Calculated properties

PET-MAD-S 1.6 (machine-learned potential) gives hexagonal Ti$_{2}$TaC (P6$_{3}$/mmc, #194) (external pressure of 20 GPa) an atomic volume of 13 Å³ per atom.

DFT (PBEsol) predicts that tetragonal Cr$_{2}$NiCu (P4/mmm, #123) has an atomic volume of 11 Å³ per atom.

DFT (PBEsol) predicts that BaZnO2 (P3121) (-1% uniaxial strain along [0001]) has an atomic volume of 16 Å³ per atom. Measurements on unstrained BaZnO2 (P3121) find a volume of 17.00 Å³/atom (diffraction).

PET-MAD-S 1.6 (machine-learned potential) predicts that tetragonal Nb$_{5}$Ge$_{3}$ (-0.5% biaxial strain parallel to (100)) has an atomic volume of 17 Å³ per atom.